First-principles data

When 2H-indium(III) arsenide (uniaxially strained by +3% along [0001]) is calculated with rMS-RPBEl, the volume per atom is 30 Å3/atom. Experiment gives unstrained InAs (F-43m) a volume of 27.79 Å³/atom (diffraction).
When Cr3Au (Pm-3n) is calculated with PET-OMat-S (machine-learned potential), the K$_{0}$ is 150 GPa.
When RbBe$_{4}$As$_{3}$ (P4/mmm, #123) (keeping the CsBe$_{4}$As$_{3}$ lattice) is calculated with GGA-PBEsol, the C$_{33}$ is 61.91 GPa, the C$_{44}$ is 20.91 GPa, the ν$_{H}$ is 0.213, the aggregate compressional wave velocity V$_{P}$ is 4.465 km s⁻¹, the transverse acoustic velocity v$_{T}$ in polycrystalline form is 2.697 km s⁻¹ and the θ$_{D}$ from elastic constants is 336.8 K.
We ran vdW-DF-C09 on Mg$_{2}$VPN$_{4}$ (Fmm2, #42) and found that its N(E) within ~0.4 eV of E$_{F}$ is 0.342 states/eV per atom and its largest on-site spin moment is 1.289 μB.
We ran DFT-LDA on ordered NiTe$_{0.5}$Se$_{1.5}$ (R-3m, #166) and found that its N(E) within ~0.4 eV of E$_{F}$ is 0.573 states/eV per atom.
We ran rev-vdW-DF2 on TaMo$_{4}$Se$_{10}$ (P1, #1) (pressurized to 4.5 GPa) and found that its N(E) within ~0.4 eV of E$_{F}$ is 0.329 states/eV per atom.
We ran r²SCAN on AlGaNAs (Pmm2, #25) and found that its volume per atom is 16 Å3/atom.
When Al$_{2}$Se$_{5}$ (C2/m, #12) (pressurized to 4.5 GPa) is calculated with rVV10, the hole effective mass (harmonic mean over directions) is 0.909 m0.
When Nb$_{2}$Mn$_{3}$Pd (P6$_{3}$/mmc, #194) is calculated with PET-OMat-S (machine-learned potential), the E$_{form}$ is -0.2 eV per atom.
When Cs3RhClF5 (Cm) is calculated with HSE, the E$_{form}$ is -2.4 eV per atom.
When vacancy-ordered double perovskite Rb2SnCl6 (Fm-3m) is calculated with GGA-PBEsol, the CBM effective mass is 0.47 m0.
We ran PET-MAD-S 1.6 (machine-learned potential) on Sr$_{3}$MoO$_{6}$ (C2/m, #12) (uniaxially strained by -1.5% along [010]) and found that its volume per atom is 15 Å3/atom.
When WMoO6 (R3m) (-1.5% biaxial strain in the (0001) plane) is calculated with r²SCAN, the E(ε) − E(0) is 5.184 meV per atom and the mean in-plane stress σ$_{∥}$ (positive = tensile) is -3.744 GPa.
When CrIr5 (Cmmm) (spins 120° spiral) is calculated with DFT-LDA (remark: doubtful: it includes the strain energy of another functional's geometry), the energy relative to the ferromagnetically initialized state is 18.75 meV per Cr atom.
When ordered Cd$_{0.25}$Hg$_{0.75}$Te (I-42m, #121) (+2% (100) biaxial strain, out-of-plane dimension fixed) is calculated with HSE, the E(ε) − E(0) is 7.542 meV per atom and the mean in-plane stress σ$_{∥}$ (positive = tensile) is 1.617 GPa.
When In$_{4}$GaB$_{2}$P$_{7}$ (Imm2, #44) is calculated with r²SCAN, the calculated VBM–CBM gap is 0.5 eV.
When MgAl$_{2}$GeO$_{6}$ (P-3m1, #164) is calculated with r²SCAN+D3(BJ), the hole effective mass (harmonic mean over directions) is 1.268 m0 and the median optical transition energy E$_{med}$ is 11.31 eV.
We ran r²SCAN on TaWCo$_{3}$Ni$_{3}$ (Amm2, #38) and found that its θ$_{D}$ from elastic constants is 456.6 K.
We ran PBEsol+D3(BJ) on tetragonal CHN (I4mm) (at 1 GPa) and found that its calculated VBM–CBM gap is 6.8 eV.
We ran HSE06+D3(BJ) on C$_{2}$H$_{6}$N$_{10}$O$_{2}$ (P-1, #2) (pressurized to 6 GPa) and found that its calculated smallest direct gap is 4.381 eV.
We ran r²SCAN+rVV10 on WBO4 (I-4) and found that its N(E) within ~0.2 eV of E$_{F}$ is 0.709 states/eV per atom.
When SrPd$_{2}$CdAl (I-4m2, #119) (keeping the SrPd$_{2}$GaAl lattice) is calculated with HSE, the K$_{0}$ is 95 GPa.
We ran r²SCAN+D3(BJ) on PtNb$_{2}$S$_{4}$Se$_{2}$ (C2/m, #12) (biaxially strained by -1.2% in the (010) plane) and found that its maximum first-shell bond length around sulfur is 2.587 angstrom and its strain perpendicular to the (010) plane is 0.321 %.
When lead zirconium oxide (Amm2, #38) (applied [100]–[010] shear of +3%) is calculated with mBJ, the CBM effective mass is 0.42 m0.
We ran MS-PBEl on Mg$_{3}$HfTi$_{2}$Ag$_{6}$ (Cmmm, #65) and found that its N(E) within ~0.4 eV of E$_{F}$ is 0.584 states/eV per atom, its degree of spin polarisation around E$_{F}$ is 16.41 % and its largest on-site spin moment is 0.971 μB.
When PdCo$_{4}$ (I4/m, #87) is calculated with BEEF-vdW (remark: doubtful: it includes the strain energy of another functional's geometry), the E$_{form}$ is 0.1 eV per atom.
When Ti$_{8}$Ru$_{3}$Ag (P4/mmm, #123) is calculated with r²SCAN, the volumetric mass density is 7.003 g/cc, the mean nearest-neighbor separation is 2.689 angstrom, the cell parameter a is 3.055 angstrom, the cell parameter along the c axis is 20.18 angstrom and the mean distance between the ruthenium site and the 8 closest atoms is 2.640 angstrom.
We ran PBEsol+DMFT on Fe4Ti3Si (Im-3m) and found that its largest lasting magnetic moment of any d shell in the paramagnetic regime is 0.101 μB, its maximum short-time (τ = 0) d-shell moment is 1.643 μB and its mass enhancement factor is 1.286.
When C$_{10}$H$_{6}$Cl$_{2}$N$_{2}$S$_{2}$ (P-1, #2) is calculated with DD-RSH-CAM, the calculated VBM–CBM gap is 4.9 eV.
We ran HSE06+D3(BJ) on Hf$_{3}$TiS$_{5}$Se$_{3}$ (P3m1, #156) and found that its calculated smallest direct gap is 0.774 eV.
We ran HSE on palladium disulfide (Pnnm, #58) (biaxially strained by +3.6% in the (100) plane) and found that its N(E) within ~0.2 eV of E$_{F}$ is 0.403 states/eV per atom.
We ran r²SCAN on Ge3Se4 (C2/m) (+1.6% biaxial strain in the (010) plane) and found that its volume per atom is 23 Å3/atom.